Computed values

HSE06@PBE gives BiNbBr8 (No. 12) (-0.75% biaxial strain in the (001) plane) a calculated minimum direct band gap of 1.472 eV. rev-vdW-DF2 gives HfMoPb2S4 (No. 187) (+3% uniaxial strain along [1-100]) a mean density of states in a window of roughly ±0.2 eV centred on EF of 0.580 states/eV per atom, a strain energy Es of 6.655 meV atom⁻¹ and a uniaxial stress (tension positive) of 2.985 GPa. As measured, CaMnO3 (Pnma) has a band gap of 1.55 eV (onset of optical conductivity). PBE+U predicts that orthorhombic calcium manganite (remark: not the ground state) has a calculated Eg of 0.44 eV. DFT (PBEsol) gives LiNi6In3Sb3 (P-6m2) an atomic volume of 15.9 Å³/atom. When Cd (P63/mmc) is measured, the volume is 21.59 Å³/atom (diffraction). PET-OMat-S (machine-learned potential) predicts that Cd (Fm-3m) has an atomic volume of 22.7 Å³/atom. DFT (PBEsol) predicts that FePtPdNi (No. 10) (+3% uniaxial strain along [100]) has a first-shell Ni bond distance (max.) of 2.678 Å and a ⟨ε⊥⟩ of -0.826 %. DFT (PBE) predicts that CsCl-type MnHg (remark: not the ground state; without LO-TO splitting) has a highest Γ-point phonon frequency of 141 cm^-1. WC predicts that HfGeO4 (Cmmm) (+1.5% uniaxial strain along [010]) has a calculated minimum direct band gap of 1.388 eV. Experiment gives LaP (Fm-3m) a bulk modulus of 67 GPa. r2SCAN meta-GGA predicts that rock-salt LaP (Fm-3m) has a bulk modulus B0 of 76 GPa. SevenNet-l3i5 (machine-learned potential) gives HfSnO2S2 (No. 65) (at 16 GPa) an atomic volume of 15.2 Å³/atom. r2SCAN meta-GGA gives InSn3 (No. 225) (+0.8% uniaxial strain along [111]) an atomic volume of 27.2 Å³/atom. MACE-MPA-0 (machine-learned potential) gives GaP (R-3m) (-1.5% biaxial strain in the (0001) plane) a strain energy Es of 5.808 meV atom⁻¹ and a mean in-plane normal stress in the tension-positive convention of -3.100 GPa.